Simulation summary

formula, space group, method, remark, result, observed
ScMg3P3, R3m, HSE06, -, calculated minimum direct band gap 2.67 eV; crystallographic density Dx 2.17 g/cm³, -
Hg5CuCsAs4Te4Se8, I-4, HSE06, -, calculated minimum direct band gap 1.77 eV; calculated energy gap including spin-orbit interaction 1.74 eV, -
SnCd5Cs2Se8, Cc, HSE06, -, calculated minimum direct band gap 1.89 eV, -
Nb3La3Sr2O14, C2, HSE06, -, calculated minimum direct band gap 4.68 eV, -
Ga5As5H5I2BrCl2, P3m1, HSE06+D3, -, calculated minimum direct band gap 1.42 eV; calculated energy gap including spin-orbit interaction 1.07 eV; crystallographic density Dx 4.25 g/cm³; energy relative to competing phases 49 meV/atom, -
Cd5MgCa2BaAsP5, Cm, HSE06, -, calculated minimum direct band gap 1.54 eV; calculated energy gap including spin-orbit interaction 1.50 eV, -
BiTlS4, Ibca, HSE06, -, calculated minimum direct band gap 1.51 eV, -
CoBO3, P-31c, HSE06, -, calculated minimum direct band gap 3.49 eV, -
ScTlS2, P63/mmc, HSE06, -, calculated minimum direct band gap 2.64 eV, -
TlCuThTe3, Cmcm, HSE06, -, calculated minimum direct band gap 1.71 eV, -
HfO2, C2/m, PBE0, -, calculated minimum direct band gap 7.68 eV; calculated energy gap including spin-orbit interaction 7.35 eV; crystallographic density Dx 8.02 g/cm³; energy relative to competing phases 63 meV/atom, "HfO2 (amorphous): band gap = 5.7 eV (electron energy loss spectroscopy); HfO2 (phase not stated): smallest direct gap = 5.9 eV, density = 10.2 g/cm³"
Ba3Hf2O7, I4/mmm, HSE06, -, calculated minimum direct band gap 5.29 eV; calculated energy gap including spin-orbit interaction 5.17 eV, -
SnNa4P6O18, P1, HSE06, -, calculated minimum direct band gap 5.67 eV, -
ZnCuRb2SiAs3, Pm, HSE06, -, calculated minimum direct band gap 0.98 eV; calculated energy gap including spin-orbit interaction 0.94 eV, -
Cu3TlS2, Pbcn, HSE06, -, calculated minimum direct band gap 0.90 eV, -
BiPbBaAsF4, P3m1, HSE06, -, calculated minimum direct band gap 1.27 eV, -
RbTlCdSe3, Cc, HSE06, -, calculated minimum direct band gap 1.63 eV, -
V2W3O14, P2/c, r2SCAN+U, -, calculated minimum direct band gap 2.05 eV, -
BiAl2InSb2, P3m1, HSE06, -, calculated minimum direct band gap 0.78 eV, -
SbNOF6, R3, HSE06, -, calculated minimum direct band gap 4.74 eV, -
ErCsO2, Pbca, HSE06, 4f levels left out, calculated minimum direct band gap 4.79 eV; calculated energy gap including spin-orbit interaction 4.78 eV, -
gamma-nitrogen (N), -, HSE06, -, calculated minimum direct band gap 9.39 eV, "N2 (Pa-3): optical gap = 8.5 eV (film, 6 K, VUV absorption)"
As2TeO8, P21/c, HSE06, -, calculated minimum direct band gap 3.44 eV, -
GaReSi, P4/nmm, HSE06, -, calculated minimum direct band gap 1.29 eV, -